Computed values

Compound & Symmetry & Case & observed & Functional & Remark & Result \\
\hline
zirconium manganese oxide (Zr$_{3}$MnO) & Pm$\bar{3}$m & - & - & PBEsol+U & doubtful & bulk modulus 134 GPa \\
tantalum oxide (Ta$_{2}$O$_{5}$) & Cmmm & +3.6% shear strain between [100] and [010] & - & rev-vdW-DF2 & - & energy relative to the unstrained cell 0.703 meV/atom; shear stress 0.820 GPa \\
CdBe$_{2}$S$_{2}$Se & Imm2 & - & - & GGA-PBEsol & without LO-TO splitting & top optical phonon 562 cm⁻¹ \\
HgZn2SeTe2 & Imm2 & +1% uniaxial strain along [010], other dimensions held & - & HSE & - & calculated smallest direct gap 1.002 eV; energy relative to the unstrained cell 0.741 meV/atom; uniaxial stress, positive in tension 0.810 GPa \\
sodium silver hydride (NaAgH$_{3}$) & I4/mmm & - & - & GGA-PBEsol & - & lowest optical phonon at the zone centre (negative if imaginary) 135.7 cm⁻¹ \\
Ta-V-Cr compound Ta$_{2}$V$_{3}$Cr & R$\bar{3}$m & - & - & MS-PBEl & - & volume 14.6 Å³ per atom \\
Y6WO12 & R-3 & +2.4% uniaxial strain along [0001] & - & GGA-PBEsol & - & lowest optical phonon at the zone centre (negative if imaginary) 110.1 cm⁻¹ \\
HfSiGe2O8 & Cmmm & - & - & r2SCAN0 & - & calculated band gap 5.50 eV \\
In$_{2}$NSb & Pmc2$_{1}$ & - & - & r²SCAN & - & energy of formation 0.07 eV per atom \\
lanthanum gallium lead germanide (La$_{4}$Ga$_{2}$Pb$_{3}$Ge$_{3}$) & C2 & - & - & r2SCAN+SOC & - & density of states within about 0.4 eV of the Fermi level 0.452 states/eV per atom \\
Li-Ga compound Li$_{2}$Ga & Cmcm & - & formation enthalpy = -73.8 kJ/mol (by direct reaction calorimetry) & r²SCAN & - & energy of formation -0.32 eV per atom \\
Au & Im-3m & - & - & WC & doubtful: it includes the strain energy of another functional's geometry & energy relative to the fcc structure 24.11 meV/atom \\
Ba$_{2}$B$_{2}$S$_{5}$ & P1 & - & - & DFT-LDA & doubtful: it includes the strain energy of another functional's geometry & energy of formation -1.26 eV per atom \\
Sc$_{2}$PBi & P6$_{3}$/mmc & - & - & optB88-vdW & - & density of states within about 0.2 eV of the Fermi level 0.613 states/eV per atom \\
Ta-W-Co compound Ta$_{3}$WCo$_{2}$ & Fmm2 & -1.5% biaxial strain in the (001) plane & - & GGA-PBEsol & - & volume 14.5 Å³ per atom \\
WAs & P4/nmm & - & - & r²SCAN & - & volume 15.7 Å³ per atom \\
La-Sc compound La$_{4}$Sc & R$\bar{3}$m & at 1 GPa & - & r2SCAN+SOC & - & density of states within about 0.2 eV of the Fermi level 1.477 states/eV per atom \\
Ba2ScRuO6 & Fm-3m & - & - & r²SCAN & not the ground state & energy of formation -2.77 eV per atom \\
SrAg2PbCl6 & R-3 & at 3 GPa & - & HSE & - & calculated band gap 4.39 eV \\
KNaF2 & R-3m & - & - & DFT-LDA & - & volume 20.5 Å³ per atom \\
indium aluminum arsenide (InAl$_{3}$As$_{4}$) & P3m1 & - & - & GFN1-xTB (tight binding) & - & volume 22.8 Å³ per atom \\
cesium nitride (CsN$_{3}$) & R$\bar{3}$m & - & - & GGA-PBEsol & - & volume 26.8 Å³ per atom \\
copper zinc aluminum selenide (CuZn$_{2}$AlSe$_{4}$) & I$\bar{4}$2m & - & - & optB88-vdW & - & mean electron mass 0.11 electron masses \\
AuBiOTe & Cmme & at 1.5 GPa & - & r²SCAN & - & calculated smallest direct gap 0.379 eV \\
SiSn & P$\bar{6}$m2 & at 3 GPa & - & r²SCAN & - & lattice constant a 4.171 Å; lattice constant c 6.898 Å; density 4.691 g/cm³; mean distance to the nearest neighbour 2.453 Å; shortest distance from Sn to its first shell of neighbours 2.565 Å; longest distance from Sn to its first shell of neighbours 2.792 Å \\
Ta-Al-W compound Ta$_{4}$AlW$_{5}$ & P4/mmm & - & - & r²SCAN & - & energy of formation -0.04 eV per atom \\
zinc hafnium oxide (Zn$_{2}$HfO$_{4}$) & Pbam & - & - & GGA-PBEsol & - & mean electron mass 0.30 electron masses \\
Ba-Pd-Zn-In compound BaPdZnIn & R3m & - & - & TM & - & density of states within about 0.2 eV of the Fermi level 0.573 states/eV per atom; mean Fermi velocity 4.608 10⁵ m/s \\
Ba$_{3}$ZrSnPbO$_{9}$ & P3m1 & - & - & HSE & doubtful: the cell and its end members may not have kept one structure & energy of mixing from Ba3Zr2PbO9 and Ba3Sn2PbO9 in the P-3m1 structure -10.50 meV/atom \\
La₂ZrTaGe₂ & Immm, #71 & - & - & BEEF-vdW & - & volume 24.6 Å³ per atom \\
AlBN2 & P-4m2 & +1.5% biaxial strain in the (110) plane, other dimensions held & - & r²SCAN & - & lowest optical phonon at the zone centre (negative if imaginary) 435.1 cm⁻¹ \\
LiIrAs$_{2}$O$_{6}$ & R3 & - & - & DFT-LDA & doubtful: it relaxed to a cell whose proportions differ from the given one's by over 8% & mean electron mass 0.86 electron masses \\